Computed values

PBE+D3 run on Rh2FeSn (space group I4/mmm) finished: enthalpy of formation = -0.31 eV per atom
DFT (PBE) run on double perovskite WZnBa2O6 finished: enthalpy of formation = -2.44 eV per atom
revPBE run on zirconium selenide ZrSe3 (space group #11) finished: enthalpy of formation = -1.02 eV per atom
vdW-DF-cx run on cesium tin iodide CsSnI3 (space group #62) (remark: it relaxed far from the starting structure) finished: enthalpy of formation = -0.96 eV per atom
DFT (PBEsol) run on ilmenite-type TiMnO3 finished: enthalpy of formation = -2.44 eV per atom; vs experiment: formation enthalpy -1354 kJ/mol (298 K)
vdW-DF3-opt2 run on cotunnite-type SrH2 (space group Pnma) finished: enthalpy of formation = -0.65 eV per atom; vs experiment: formation enthalpy -182.4 kJ/mol (298 K)
rVV10 run on L12-ordered PtFe3 finished: enthalpy of formation = -0.02 eV per atom
MACE-MPA-0 (a learned potential that was trained on PBE), at its own relaxed structure and not DFT's run on RuGa2 intermetallic (space group #70) finished: enthalpy of formation = -0.38 eV per atom; vs experiment: formation enthalpy -123 kJ/mol (give or take 0.017, by direct synthesis calorimetry)
rev-vdW-DF2 run on barium mercury selenide BaHgSe2 (space group #26) finished: enthalpy of formation = -1.18 eV per atom
rVV10 run on rutile SnO2 (space group P42/mnm) finished: enthalpy of formation = -1.78 eV per atom; vs experiment: formation enthalpy -577.63 kJ/mol (tetragonal, 298 K)
B3LYP run on Pb2V2O11Se2 (space group #2) finished: enthalpy of formation = -1.67 eV per atom
HSE06+D3 run on Rb2AgVS4 (space group Fddd) finished: enthalpy of formation = -1.05 eV per atom
HSE06 hybrid DFT run on half-Heusler BiPdLa finished: enthalpy of formation = -1.22 eV per atom
PET-MAD (a learned potential that was trained on r2SCAN), at its own relaxed structure and not DFT's run on NaH (space group Fm-3m) finished: enthalpy of formation = -0.28 eV per atom; vs experiment: formation enthalpy -13.49 kcal/mol (NaCl type)
DFT (PBE) run on CuCaP2O7 (space group #14) finished: enthalpy of formation = -2.17 eV per atom
r2SCAN+rVV10, corrected for spin-orbit coupling run on wulfenite (MoPbO4) (space group #88) finished: enthalpy of formation = -1.94 eV per atom; vs experiment: formation enthalpy -1051.9 kJ/mol (wulfenite, 298.15 K)
BEEF-vdW run on cerium boride CeB6 (space group #221) finished: enthalpy of formation = -0.54 eV per atom; vs experiment: formation enthalpy -351.46 kJ/mol (298 K)
OFR2 run on zinc-blende CdSe finished: enthalpy of formation = -0.67 eV per atom; vs experiment: CdSe (P63mc): formation enthalpy -144.8 kJ/mol
optB88-vdW run on Ba3GeS5 (space group #62) finished: enthalpy of formation = -1.77 eV per atom
BLYP run on neodymium nickel boride Nd3Ni13B2 (space group #191) finished: enthalpy of formation = -0.39 eV per atom
optB86b-vdW run on K2O2 (space group Cmce) finished: enthalpy of formation = -1.23 eV per atom; vs experiment: formation enthalpy -495.8 kJ/mol (298 K)
r2SCAN+D3 run on rock-salt SrSe (space group #225) finished: enthalpy of formation = -2.41 eV per atom; vs experiment: formation enthalpy -385.8 kJ/mol (298 K)
vdW-DF3-opt2 run on CePt2 intermetallic (space group #227) finished: enthalpy of formation = -1.00 eV per atom
r2SCAN+rVV10, corrected for spin-orbit coupling run on V2Ba2Te2O11 (space group #11) finished: enthalpy of formation = -2.38 eV per atom
rev-vdW-DF2 run on Tl3PS4 (space group Pnma) finished: enthalpy of formation = -0.45 eV per atom
r2SCAN+rVV10, corrected for spin-orbit coupling run on CsGeI3 (space group R3m) finished: enthalpy of formation = -0.92 eV per atom
HSEsol run on 1T-PdTe2 finished: enthalpy of formation = -0.42 eV per atom; vs experiment: formation enthalpy -75.75 kJ/mol (298.15 K, solution calorimetry)
r2SCAN meta-GGA run on chalcopyrite GaAgS2 finished: enthalpy of formation = -0.64 eV per atom; vs experiment: formation enthalpy -302.8 kJ/mol, or -0.7846 eV/atom (298 K, EMF)
optB86b-vdW run on hexagonal MnPtGa (space group P63/mmc) finished: enthalpy of formation = -0.43 eV per atom
r2SCAN+D3 run on sodium cobalt oxide Na7Co2O6 (space group #15) finished: enthalpy of formation = -1.48 eV per atom
DFT (PBE) run on CsLu7Se11 (space group Cmce) finished: enthalpy of formation = -1.80 eV per atom
RPBE run on InTe (space group Fm-3m) finished: enthalpy of formation = -0.28 eV per atom; vs experiment: InTe (I4/mcm): formation enthalpy -17.2 kcal/mol (298 K)